Simulation summary

HISS gives triclinic AuAgCs2Cl6 (space group P-1) a calculated bandgap energy Eg from HISS of 2.55 eV and a calculated Eg^dir − Eg (HISS) of 0.03 eV.
DFT (PBE) gives cubic Rh2FeTi (space group Fm-3m) a ΔHf of -0.4 eV/atom.
r2SCAN meta-GGA gives monoclinic RhNb (space group P2/m) a mean atomic volume of 16 Å^3/atom. As measured, RhNb (P4/mmm) has a volume of 15.38 Å³/atom (diffraction).
HSE06 hybrid DFT gives orthorhombic InBaS2Cl (space group Pmc21) a calculated minimum direct band gap of 2.94 eV.